Simulation summary

* carborundum (Cmmm, orthorhombic), under 4 GPa: HSE06+D3(BJ) volume per atom 13.7 Å3/atom [experiment: SiC (24-layer polytype, R3m) at ambient pressure: volume = 10.37 Å³/atom (diffraction)]
* ordered Mg0.5Hg0.5S (R3m, rhombohedral): GGA-PBEsol directionally averaged hole effective mass (harmonic mean) 0.265 m_0, Hill-averaged shear modulus GH 16.51 GPa, VRH Young's modulus 45.29 GPa, second-order elastic constant C11 88.89 GPa, second-order elastic constant C12 49.77 GPa
* GeSn3Te3Se (Amm2): HISS computed Eg (direct) 0.356 eV
* Ag2LiAsSe4 (I-4): TASK computed Eg (direct) 1.136 eV
* MgHfAg4 (Cmmm), at 6 GPa: HSE03 computed electronic band gap 0.00 eV
* NbCdI4 (C2/m): r²SCAN computed electronic band gap 0.00 eV
* MgTi2C (R-3m, rhombohedral): GGA-PBEsol (remark: doubtful) in-plane Drude plasma frequency 2.950 eV
* Ba2AuSi (R3m, rhombohedral): LDA volume per atom 35.0 Å3/atom
* SrBi2HfO6 (R3, rhombohedral): SevenNet-l3i5 (machine-learned potential) frequency of the lowest Γ-point optical mode (negative values denote imaginary frequencies) 68.27 cm-1
* TaNiSi (P-62m, hexagonal): r²SCAN volume per atom 13.3 Å3/atom
* Mo7Ir (Pm-3, cubic): GGA-PBEsol volume per atom 15.3 Å3/atom
* alpha-PbO2-type tin(IV) oxide (Pbcn, orthorhombic), +1.8% shear deformation between [010] and [100]: GGA-PBEsol (remark: doubtful) ε(0) 13.1 [experiment: unstrained SnO2 (cassiterite, P42/mnm): static permittivity = 14 (natural mineral grains)]
* Cd2HfZn3 (P4/mmm, tetragonal): r²SCAN (remark: without LO-TO splitting) highest optical phonon frequency at Γ 172 cm-1
* LaMnPb (P4/nmm): GGA-PBEsol (remark: not the ground state) shear sound speed (polycrystalline) 1.509 km/s, θD from elastic constants 170.8 K
* Y6InBiO2 (Fm-3m, cubic): MS-B86bl volume per atom 22.2 Å3/atom
* Rh3Pt3Au2Zn4 (I4/mmm): PET-OMAD-S (machine-learned potential) K0 196 GPa
* Zr3S4Te2 (P3m1, trigonal): HSE06+D3(BJ) K0 41 GPa
* Pt4Pd4MgCd (C2/m, monoclinic): GGA-PBEsol (remark: doubtful: it relaxed to a cell whose proportions differ from the given one's by over 8%) K0 199 GPa
* Ba2HFI2 (P-4m2, tetragonal): r²SCAN cell length a 4.711 angstrom, unit-cell edge length c 7.890 angstrom, density ρ 5.200 g/cm3, average nearest-neighbor distance 2.997 angstrom, shortest F–neighbor distance in the first coordination shell 2.705 angstrom, maximum distance from F to its first-shell neighbors 2.705 angstrom
* Al3PAsSb (P3m1, trigonal): r²SCAN cell length a 4.080 angstrom, unit-cell edge length c 10.04 angstrom, density ρ 3.542 g/cm3, average nearest-neighbor distance 2.454 angstrom, shortest P–neighbor distance in the first coordination shell 2.370 angstrom, maximum distance from P to its first-shell neighbors 2.457 angstrom
* wurtzite beryllium selenide, +4.5% shear deformation between [1-100] and [11-20]: r²SCAN frequency of the lowest Γ-point optical mode (negative values denote imaginary frequencies) 99.77 cm-1, isotropic average of the lattice thermal conductivity tensor at 300 K 77.86 W m⁻¹ K⁻¹, 300 K lattice thermal conductivity (LTC) transverse to the c axis 78.44 W m⁻¹ K⁻¹, c-axis κ_lat at 300 K 76.69 W m⁻¹ K⁻¹, lattice thermal conductivity (κxx + κyy + κzz)/3 at 300 K with one isotope per element 169.6 W m⁻¹ K⁻¹
* Sn2ZrS2Se4 (P-3m1, trigonal): HSE computed electronic band gap 1.20 eV
* Al4PBiSb2 (P-4m2): r²SCAN0 computed electronic band gap 1.91 eV
* CrPb2 (P6_222, hexagonal): AM05 (remark: not the ground state) net magnetization 1.40 μB/atom
* BiScSb2S6 (R3m, rhombohedral): SevenNet-l3i5+D3(BJ) (machine-learned potential) second-order elastic constant C44 18.48 GPa, Voigt-Reuss-Hill Poisson ratio ν_VRH 0.288
* Sn2Pb2CGe3 (Pmm2, orthorhombic): LDA frequency of the lowest Γ-point optical mode (negative values denote imaginary frequencies) 36.20 cm-1
* Mg2GeO4 (Fd-3m), +2.4% uniaxial strain along [001]: r²SCAN-L elastic strain energy 2.702 meV per atom, axial stress under uniaxial loading (tensile positive) 5.088 GPa
* TaV2Si6 (C222, orthorhombic): GGA-PBEsol formation energy -0.57 eV atom⁻¹
* rock-salt CdS (Fm-3m), -0.5% biaxial strain in the (110) plane: rVV10 (remark: doubtful: the gap is so narrow that the bands may be crossed or inverted) computed Eg (direct) 1.373 eV [experiment: unstrained CdS (greenockite, P63mc): band gap = 2.4 eV]
* Cs2NaInBr4 (P2/m, monoclinic): GGA-PBEsol CBM effective mass 0.57 m_0
* In2GaP3 (P3m1): MACE-MPA-0 (machine-learned potential) formation energy -0.27 eV atom⁻¹
* SrHgSi (P6_3/mmc, hexagonal), ε_[0001] = +2.4%, uniaxial: PET-MAD-S 1.6 (machine-learned potential) volume per atom 26.4 Å3/atom